Calculated properties

orthorhombic ZnSb in Pbca | r2SCAN | K0 55 GPa; vs experimental value: bulk modulus = 54.75 GPa (single crystal, 300 K, Hill average of ultrasonic elastic constants)